Calculated properties

According to HSE06@PBE, ordered In<sub>0.75</sub>Ga<sub>0.25</sub>S (space group P3m1) (fixed In<sub>3</sub>GaSe<sub>4</sub> cell) has a calculated direct gap E<sub>g</sub>,dir of 1.077 eV.

According to GGA-PBEsol, NaH (space group Fm-3m) (-2.25% biaxial strain in the (001) plane) has a ΔE vs. the undeformed cell of 2.633 meV/atom and a mean biaxial stress (tension positive) of -1.381 GPa.

According to r2SCAN+D3(BJ), BiGaSe<sub>2</sub>Te (space group P3m1) (under 0.5 GPa) has a unit cell dimension a of 4.007 Å, a c lattice constant of 28.75 Å, a density ρ of 7.030 g/cm³, a mean nearest-neighbour distance of 2.795 Å, a shortest bond length from Ga to its first coordination sphere of 2.580 Å and a largest Ga–ligand distance in the first coordination shell of 2.888 Å.

According to r2SCAN meta-GGA, Ti<sub>4</sub>Co<sub>7</sub>Ge<sub>6</sub> (space group Im-3m) has a density of states N(E) averaged over approximately E<sub>F</sub> ± 0.4 eV of 0.540 states/eV per atom.

At the DFT-LDA level, Li<sub>2</sub>TaNbO<sub>6</sub> (space group R-3) shows a calculated direct gap E<sub>g</sub>,dir of 2.953 eV.

According to PET-MAD-S 1.6 (machine-learned potential), Li<sub>4</sub>AgBr<sub>5</sub> (space group I4/mmm) has a frequency of the lowest Γ-point optical mode (negative values denote imaginary frequencies) of 35.98 cm-1.

According to r2SCAN meta-GGA, PtNiAl2 (space group P4/mmm) (+1.12% shear strain between [010] and [001]) has a density of states N(E) averaged over approximately E<sub>F</sub> ± 0.2 eV of 0.363 states/eV per atom, a mean carrier speed at the Fermi energy of 7.925 10⁵ m/s, a ΔE vs. the undeformed cell of 0.567 meV/atom and a shear stress of 1.224 GPa.

According to SevenNet-0 (machine-learned potential), GeBi<sub>2</sub>Te<sub>4</sub> (space group I-4m2) has a ΔH<sub>f</sub> of -0.12 eV atom⁻¹. In experiments on GeBi2Te4 (alloy, R-3m), the formation enthalpy is -114 kJ/mol (quantitative DTA).

At the MACE-MPA-0 (machine-learned potential) level, Ga2AlN2Sb (space group P3m1) shows a bulk modulus B<sub>0</sub> of 62 GPa.

According to GGA-PBEsol, VMoN2 (space group P-3m1) has a density of states N(E) averaged over approximately E<sub>F</sub> ± 0.4 eV of 0.480 states/eV per atom.

At the HSE06@PBE level, Pb<sub>2</sub>HfSnO<sub>6</sub> (space group I4/m) shows a calculated band gap E<sub>g</sub> of 3.45 eV.

According to r2SCAN+rVV10, NiCuO<sub>4</sub> (space group Amm2) (remark: doubtful: it includes the strain energy of another functional's geometry) has a ΔH<sub>f</sub> of -0.45 eV atom⁻¹.

According to GGA-PBEsol, cubic double perovskite Ba<sub>2</sub>YBiO<sub>6</sub> has a volume per atom of 15.7 Å3/atom. As measured, Ba2YBiO6 (Fm-3m) has a volume of 15.73 Å³/atom (diffraction).

According to WC, ordered W<sub>0.5</sub>Mo<sub>0.5</sub>O<sub>2</sub> (space group Cmmm) (under 8 GPa) has a calculated band gap E<sub>g</sub> of 0.00 eV.

At the GGA-PBEsol level, Mg14CuMnO16 (space group P4/mmm) (-1.6% biaxial strain in the (001) plane) shows a unit cell dimension a of 8.334 Å, a c lattice constant of 4.245 Å, a density ρ of 4.026 g/cm³, a mean nearest-neighbour distance of 2.055 Å, a shortest bond length from Mn to its first coordination sphere of 2.064 Å and a largest Mn–ligand distance in the first coordination shell of 2.123 Å.

According to MACE-MPA-0 (machine-learned potential), Hf2ZrSiO8 (space group P-4m2) (at 1.5 GPa) has a volume per atom of 10.9 Å3/atom.